DFT results

MACE-MPA-0 (machine-learned potential) run on BaTaRhO6 [P312] finished: volume = 16 Å³/atom
DFT (LDA) run on copper(II) selenide [C2/m] (remark: doubtful: it relaxed to a cell whose proportions differ from the given one's by over 8%) finished: volume = 16 Å³/atom [experiment: CuSe (P63/mmc): volume 19.31 Å³/atom (diffraction)]
PET-OMAD-S (machine-learned potential) run on Hf2W7 [P-3m1], (0001)-plane biaxial strain: -1% finished: volume = 16 Å³/atom
DFT-r2SCAN run on Tl2NbSCl5 [I4mm] finished: volume = 27 Å³/atom
DFT-r2SCAN run on TaNb2MoW12 [Fmmm], at 16 gigapascals finished: volume = 15 Å³/atom
r2SCAN+D3(BJ) run on COTe [R3m] finished: volume = 27 Å³/atom
DFT (LDA) run on CaHgZnSi2 [I-4m2] finished: volume = 19 Å³/atom
DFT-r2SCAN run on SrMoPO2 [P4/mmm], at 8 gigapascals finished: volume = 15 Å³/atom
PET-MAD-S 1.6 (machine-learned potential) run on La4Cu4O4SSe3 [P4mm] finished: volume = 18 Å³/atom
HSE06+D3(BJ) run on C15H7Cl2N4O2 [P21/c], at 0.5 GPa (remark: doubtful: the cell isn't fully relaxed) finished: volume = 11 Å³/atom [experiment: C15H7Cl2N4O2 (P21/c) at ambient pressure: volume 11.85 Å³/atom (293 K, diffraction)]
DFT-PBEsol run on Au3Hg4 [I4/mmm] finished: volume = 20 Å³/atom
r2SCAN+rVV10 run on titanium oxybromide [Pmmn] finished: volume = 18 Å³/atom [experiment: volume 18.77 Å³/atom (diffraction)]